Calculated properties

## α-quartz silicon(IV) oxide (No. 152), at 4 GPa
LAK results
volume: 11.6 Å³ per atom
measured: SiO2 (P3221) at ambient pressure: volume = 12.55 Å³/atom (diffraction)